First-principles data

Task: estimate the PBE result for MgGeZnO3 in P3m1.
Answer: formation energy -1.58 eV per atom

Task: estimate the LDA result for HfMoN2 in P3m1 (remark: doubtful: it includes the strain energy of another functional's geometry).
Answer: formation energy -1.48 eV per atom

Q: What does PBE give for BaHfNi4Al6 in P6/mmm (remark: doubtful: it includes the strain energy of another functional's geometry)?
A: The formation energy is -0.36 eV per atom.

Task: estimate the PET-OMat-S (machine-learned potential) result for Mn3S2Se in I-4m2 (remark: not the ground state).
Answer: formation energy -0.47 eV per atom

Q: What does LDA give for Ti2NiAl3 in Pmm2 (remark: doubtful: it includes the strain energy of another functional's geometry)?
A: The formation energy is -0.44 eV per atom.

In experiments on WO3 (P21/c), the formation enthalpy is -842.9 kJ/mol.
Q: What does PBE give for WO3 in P4/nmm?
A: The formation energy is -2.12 eV per atom.

Task: estimate the PBEsol result for InAlBN3 in P3m1 (remark: doubtful: it includes the strain energy of another functional's geometry).
Answer: formation energy -0.42 eV per atom

Experiment gives NiSi (Pnma) a formation enthalpy of -86.3 kJ/mol.
Task: estimate the RPBE result for MnP-type NiSi in Pnma (remark: doubtful: it includes the strain energy of another functional's geometry).
Answer: formation energy -0.45 eV per atom

Task: estimate the PET-OMat-S+D3(BJ) (machine-learned potential) result for Y4CdAs4S in R3m.
Answer: formation energy -0.89 eV per atom

Task: estimate the PBE result for Ti8Si5Ge3 in Pm.
Answer: formation energy -0.56 eV per atom

Task: estimate the PET-OMAD-S (machine-learned potential) result for TaWAl6 in P4/mmm.
Answer: formation energy -0.22 eV per atom

Q: What does PBEsol give for Mo2Co3Ni3 in Pmmm?
A: The formation energy is -0.01 eV per atom.

Q: What does SevenNet-0 (machine-learned potential) give for Cd3Ga2SiO8 in Cm?
A: The formation energy is -1.55 eV per atom.

Q: What does r2SCAN+rVV10 give for Pb6C5Ge in P3m1 (remark: doubtful: it includes the strain energy of another functional's geometry)?
A: The formation energy is 1.29 eV per atom.

Q: What does PBEsol give for CoIr3Ni2Si3 in P3m1?
A: The formation energy is -0.25 eV per atom.

Q: What does PBE give for Ni4SnAs10 in R3m?
A: The formation energy is 0.02 eV per atom.